2H-CrSe2 by r2SCAN + SOC -> magnetocrystalline anisotropy K -1.52 MJ/m³, magnetic anisotropy ΔE -0.57 meV per magnetic atom
Ti2Ni2AlBi in I-42d, Ni vacancy by HSE06 -> transition level ε(+1/+2) measured from the VBM 0.14 eV, transition level ε(+1/+2) measured down from the CBM 0.52 eV, transition level ε(0/+1) measured from the VBM 0.29 eV, transition level ε(0/+1) measured down from the CBM 0.37 eV
Ca3Au intermetallic in Pnma by r2SCAN -> Au-site V_zz 12.8 ×10²¹ V/m², quadrupole asymmetry parameter for gold 0.76, magnitude of the Au quadrupole coupling constant 169 MHz, highest pure quadrupole resonance frequency of gold 92.4 MHz
elpasolite Cl6Cs2LaNa in Fm-3m, conduction electrons by HSE06 + SOC -> maximum power factor per unit relaxation time (PF/τ) at room temperature 12 ×10¹⁰ W/(m K² s), maximum power factor per unit relaxation time (PF/τ) at 600 K 28 ×10¹⁰ W/(m K² s), maximum power factor per unit relaxation time (PF/τ) at 900 K 36 ×10¹⁰ W/(m K² s)
BaCuLaS2Se in Cmcm by GW (G0W0 from r2SCAN) -> calculated energy gap 2.5 eV
Ba2Nb5O9(001) on Cu3NbSe4(100) by r2SCAN+rVV10 -> interface dipole (ID) -1.93 eV
Ag2MnO6Te in R3, temp. 600 K by r2SCAN+U -> median group speed of heat-conducting phonon modes 2.3 km/s
rhombohedral perovskite AlBiO3, bismuth antisite on the aluminum site, at the allowed chemical potentials that minimize its formation energy by r2SCAN with HSE06 band edges (remark: further charges may be stable) -> E_form (E_F at midgap) 2.66 eV
O20P6V3 in C2221 by r2SCAN+U shifted to the HSE06 gap -> α_direct at λ = 589 nm 7.5 per μm
thorium osmium platinum silicide (Th2OsPt3Si4) in P-4m2 by r2SCAN -> magnitude of the Os quadrupole coupling constant 643 MHz, highest pure quadrupole resonance frequency of osmium 321 MHz
In3O4P in P63, magnesium replacing indium by HSE06 -> transition level ε(0/+1) measured from the VBM 0.71 eV, transition level ε(0/+1) measured down from the CBM 0.48 eV, transition level ε(-1/0) measured from the VBM 0.78 eV, transition level ε(-1/0) measured down from the CBM 0.40 eV
cesium manganese plutonium selenide (Cs2MnPu2Se6) in C2/m by r2SCAN+rVV10 -> DOS-weighted average of E − E_VBM over occupied Pu 5f states -1.44 eV, 4p orbital population per Se atom (occupied states) 4.6, DOS-weighted average of E − E_VBM over occupied Se 4p states -2.13 eV
half-Heusler NiSnTi by GW (G0W0 from r2SCAN) -> calculated minimum direct band gap 1.41 eV, calculated electronic band gap E_g with SOC included 0.61 eV, calculated lowest direct energy gap with spin–orbit effects 1.39 eV
In5Bi intermetallic in R32 by r2SCAN -> E_above_hull 82 meV atom⁻¹
amorphous N57.14Si42.86, nitrogen vacancy, mean value for the sites sampled by HSE06 (remark: this method missed its lab check in oxides; a learned potential made the glass; only 5 of 12 sites gave a value) -> +1 → 0 charge transition level above the valence band top, atoms fixed in the relaxed structure of charge state +1 3.71 eV, energy separation from the vertical +1 → 0 level up to the conduction band edge 0.57 eV
α-GeTe in R3m by r2SCAN -> modulus of elasticity in shear (isotropic) 23.9 GPa, polycrystalline Young's modulus E 57.3 GPa, aggregate Poisson's ratio 0.198, C11 92.3 GPa, C12 19.5 GPa, C13 17.7 GPa [measured: shear modulus 23.4 GPa (ultrasonic pulse-echo time of flight), Young's modulus 50.9 GPa (resonant ultrasound spectroscopy at room temperature), Poisson's ratio 0.25 (rhombohedral, ceramic, 300 K, derived from ultrasonic sound velocities)]
Cl7MoOSe in P-1 by r2SCAN+U+rVV10 -> E_above_hull 3 meV atom⁻¹
hafnium telluride (HfTe5) in Cmcm, valence-band holes by HSE06 + SOC -> largest ratio of power factor to scattering time at room temperature with a thermopower of at least 100 μV/K in magnitude 8.7 ×10¹⁰ W/(m K² s), largest ratio of power factor to scattering time at 600 K with a thermopower of at least 100 μV/K in magnitude 31 ×10¹⁰ W/(m K² s)
CoNiIr2 intermetallic in C2/m by r2SCAN -> quadrupole asymmetry parameter for nickel 0.61
Ti2VIn in P4/mmm by r2SCAN -> B_0 113 GPa
thallium copper thorium selenide (TlCuThSe3) in Cmcm, selenium vacancy, Wyckoff position 8f (0, 0.37, 0.57) by DD-RSH-CAM -> transition level ε(+1/+2) measured from the VBM 1.28 eV, transition level ε(+1/+2) measured down from the CBM 1.06 eV, transition level ε(0/+1) measured from the VBM 1.58 eV, transition level ε(0/+1) measured down from the CBM 0.77 eV, transition level ε(-2/0) measured from the VBM 2.21 eV, transition level ε(-2/0) measured down from the CBM 0.13 eV
Bi2O2Se(112) on top of InVO4(010) by r2SCAN+rVV10 with HSE06 band edges -> ΔE_c (Bi2O2Se relative to InVO4) -1.53 eV
TaMn2Co3 intermetallic in Cmmm by r2SCAN + SOC -> magnetocrystalline anisotropy K 1.23 MJ/m³, magnetic anisotropy ΔE 0.12 meV per magnetic atom, μ₀H_K 2.0 T, dimensionless magnetic hardness (κ) 0.81, theoretical limit of the magnetic energy product (BH)_max 466 kJ/m³
silver titanium selenide (Ag4TiSe4) in I-42m by r2SCAN + SOC (remark: The undoped crystal's own electrons and holes change the coefficient by 10 μV/K or more up to 10¹⁸ per cm³ at 900 K, and the second set's often at heavier doping and lower temperature too. Those values hang on the gap, and on giving electrons and holes the same relaxation time. r2SCAN usually makes a gap too narrow. HSE06 gives these bands a gap of 1.92 eV) -> intrinsic Seebeck coefficient at 600 K with DOS scattering 175 μV/K